crystal; space group; case; expt.; theory; result
monoclinic ordered W0.5Mo0.5Te2; P21/m; Sb dopant on a Te site (site 1 of 4), dopant: Sb, 12.5%; -; PBE+D3(BJ); "lattice parameter along the a axis 6.311 Å; unit-cell edge length b 3.460 Å; c lattice constant 13.09 Å; ⟨d_NN⟩ (dopant site, 3-fold coordination) 2.748 Å; volumetric strain based on volume per atom -2.184 %"
orthorhombic ordered Hf0.5Ti0.5GeSi; F222; -; -; r²SCAN; "lattice parameter along the a axis 5.024 Å; unit-cell edge length b 8.621 Å; c lattice constant 8.813 Å"
ordered HfS0.75Se1.25; -; 2D sheet; -; PBE; "lattice parameter along the a axis 3.721 Å; unit-cell edge length b 12.87 Å; mean distance to the closest neighbouring atom 2.599 Å; vertical distance between the top and bottom atoms 3.310 Å; avg. distance from Se to its 3 NNs 2.685 Å"
trigonal CaInAl2As; P3m1; -; -; PBE; "lattice parameter along the a axis 4.379 Å; c lattice constant 7.396 Å"
orthorhombic ordered Zr0.5Ti0.5Si; Pmn21; -; -; PBE; "lattice parameter along the a axis 3.728 Å; unit-cell edge length b 6.771 Å; c lattice constant 5.183 Å; crystal density 4.956 g cm⁻³; mean distance to the closest neighbouring atom 2.545 Å; minimum nearest-neighbour distance 2.444 Å"
monoclinic TiNb5C3N3; Cm; -; -; PBE; "lattice parameter along the a axis 13.65 Å; unit-cell edge length b 3.132 Å; c lattice constant 6.292 Å; β (conventional cell) 103.3 °"
orthorhombic Ti3WAl8; Amm2; -; -; r²SCAN; "lattice parameter along the a axis 7.903 Å; unit-cell edge length b 3.892 Å; c lattice constant 12.07 Å"
BaH2; Pnma; Ca substituting for Ba, 1 in 8; -; r²SCAN; "lattice parameter along the a axis 6.655 Å; unit-cell edge length b 4.121 Å; c lattice constant 7.691 Å; ⟨d_NN⟩ (dopant site, 9-fold coordination) 2.642 Å; volumetric strain based on volume per atom -4.636 %"
zincblende zirconium(IV) carbide; F-43m; -; ZrC (Fm-3m): density = 6.63 g/cm³ (298 K); PBEsol; "lattice parameter along the a axis 5.044 Å; crystal density 5.343 g cm⁻³; mean distance to the closest neighbouring atom 2.184 Å; avg. distance from Zr to its 4 NNs 2.184 Å"
tetragonal LaPd2Sb2; P4/nmm; -; a = 4.568, c = 10.266 Å (CaBe2Ge2 type, polycrystal, x-ray diffraction); PBE; "lattice parameter along the a axis 4.697 Å; c lattice constant 10.60 Å; crystal density 8.454 g cm⁻³; mean distance to the closest neighbouring atom 2.822 Å; minimum nearest-neighbour distance 2.617 Å"
YScN2; Pmmn; -; -; r²SCAN; "lattice parameter along the a axis 3.318 Å; unit-cell edge length b 4.735 Å; c lattice constant 6.663 Å"
monoclinic ordered Zr0.5Ti0.5PdSi2; Pm; -; -; r²SCAN; "lattice parameter along the a axis 4.989 Å; unit-cell edge length b 3.536 Å; c lattice constant 7.143 Å"
hcp Li; P63/mmc; -; a = 3.09 Å (hcp, 78 K); PBE; "lattice parameter along the a axis 3.059 Å; c lattice constant 5.008 Å"
monoclinic ordered SnSi1.5Ge0.5N4; Pm; Hf dopant on a Sn site (site 1 of 2), 1 in every 4 substituted; -; r²SCAN; "lattice parameter along the a axis 7.933 Å; unit-cell edge length b 3.083 Å; c lattice constant 8.070 Å; ⟨d_NN⟩ (dopant site, 4-fold coordination) 1.996 Å; volumetric strain based on volume per atom 0.370 %"
cubic BaTiO3 (barium metatitanate); Pm-3m; vanadium dopant on a Ti site, dopant: V, 14.3%; -; LDA; "lattice parameter along the a axis 3.929 Å; ⟨d_NN⟩ (dopant site, 6-fold coordination) 1.920 Å; volumetric strain based on volume per atom -0.795 %"
hexagonal MnSb (manganese monoantimonide); P63/mmc; -; a = 4.14 Å (hexagonal, X-ray diffraction); PBEsol; "lattice parameter along the a axis 3.990 Å; c lattice constant 5.463 Å"
triclinic CdIn6As4Sb3; P1; small pair separation; -; r²SCAN; "lattice parameter along the a axis 7.696 Å; unit-cell edge length b 11.74 Å; c lattice constant 11.77 Å; minimum distance between the two cadmium atoms 4.188 Å"
rhombohedral CuInSe2 (copper indium selenide); R3m; -; -; PBE; "lattice parameter along the a axis 4.157 Å; c lattice constant 20.40 Å"
delafossite PdCoO2; R-3m; -; a = 2.831, c = 17.746 Å (delafossite 3R, hexagonal setting, powder X-ray diffraction); PBE; "lattice parameter along the a axis 2.862 Å; c lattice constant 17.84 Å; crystal density 7.765 g cm⁻³; mean distance to the closest neighbouring atom 1.937 Å; minimum nearest-neighbour distance 1.911 Å"
tetragonal ordered AlSb0.5As0.5; P-4m2; -; -; PBEsol; "lattice parameter along the a axis 4.189 Å; c lattice constant 5.926 Å"
monoclinic ordered Sn0.5Ge0.5Se2; C2/m; -; -; PBE+D3(BJ); "lattice parameter along the a axis 13.63 Å; unit-cell edge length b 3.728 Å; c lattice constant 12.87 Å; crystal density 5.888 g cm⁻³; mean distance to the closest neighbouring atom 2.622 Å; β (conventional cell) 119.0 °"
K2NaInP2; C2/c; Pb substituting for In, 1 in 4; -; PBE; "lattice parameter along the a axis 9.493 Å; unit-cell edge length b 15.11 Å; c lattice constant 6.698 Å; ⟨d_NN⟩ (dopant site, 4-fold coordination) 2.799 Å; volumetric strain based on volume per atom 1.989 %"
monoclinic ordered CuIn0.25Ga0.75O2; P2/m; Pd dopant on a Cu site (site 2 of 2), dopant: Pd, 25%; -; r²SCAN; "lattice parameter along the a axis 5.291 Å; unit-cell edge length b 3.025 Å; c lattice constant 11.68 Å; ⟨d_NN⟩ (dopant site, 2-fold coordination) 1.998 Å; volumetric strain based on volume per atom 0.918 %"
cubic Cs2GeF6 (caesium hexafluorogermanate); Fm-3m; -; a = 9.01 Å (K2PtCl6 type (J1_1)), density = 4.1 g/cm³ (298 K); PBE; "lattice parameter along the a axis 9.185 Å; crystal density 3.879 g cm⁻³; mean distance to the closest neighbouring atom 2.160 Å; minimum nearest-neighbour distance 1.841 Å"